Crystal  Space group  measured  Theory  Result
calcium fluoride  Pnma  CaF2 (Fm-3m): smallest direct gap = 12.1 eV (far-UV reflectance)  HSE06  computed least direct gap 9.94 eV
Cu2CdGeTe2S2  C2  -  HSE06  computed least direct gap 1.05 eV
Cd$_3$BeTe$_4$  P$\bar{4}$3m  -  HSE06  computed least direct gap 2.03 eV; computed band gap with spin-orbit coupling 1.73 eV; density 5.61 g/cm³; energy above competing phases 37 meV/atom
KMn$_3$O$_6$  C2/c  -  r2SCAN+U  computed least direct gap 1.51 eV
orthorhombic gadolinium scandate  -  -  HSE06  computed least direct gap 6.20 eV
BaBi$_2$O$_4$  C2/m  -  HSE06+D3  computed least direct gap 3.71 eV; density 8.05 g/cm³; energy above competing phases -11 meV/atom
InSiSe$_3$  R$\bar{3}$  -  HSE06  computed least direct gap 2.11 eV
BaInGeH  P3m1  -  HSE06  computed least direct gap 0.79 eV
LuWO$_4$  P2/c  -  HSE06  computed least direct gap 1.68 eV; density 9.91 g/cm³; energy above competing phases 85 meV/atom
α-quartz germania  P3$_2$21  band gap = 6.6 eV (hexagonal, quartz type), density = 4.2797 g/cm³ (α-quartz type, 299 K, X-ray density)  HSE06  computed least direct gap 5.58 eV; density 4.11 g/cm³; energy above competing phases 11 meV/atom
Ca$_9$Ge$_3$O$_2$  P$\bar{3}$m1  -  HSE06  computed least direct gap 0.69 eV
1T-HfS2  P-3m1  density = 6.03 g/cm³  HSE06+D3  computed least direct gap 2.66 eV; density 6.32 g/cm³; energy above competing phases -80 meV/atom
Pb2OSe  P4/nmm  -  r2SCAN  computed least direct gap 0.95 eV
Rb$_2$AgCrCl$_6$  Fm$\bar{3}$m  -  HSE06  computed least direct gap 3.02 eV
In2SiO5  I41/amd  -  HSE06  computed least direct gap 4.04 eV
Sc$_2$TiO$_5$  Cmcm  -  r2SCAN+U  computed least direct gap 3.83 eV